We ran r²SCAN+rVV10 on HfTaMoSe6 (C2) and found that its mean atomic volume is 23.2 Å³/atom.
We ran r²SCAN+U on FeF3 (P63/mmc) and found that its mean atomic volume is 16.2 Å³/atom. As measured, FeF3 (R-3c) has a volume of 12.98 Å³/atom (diffraction).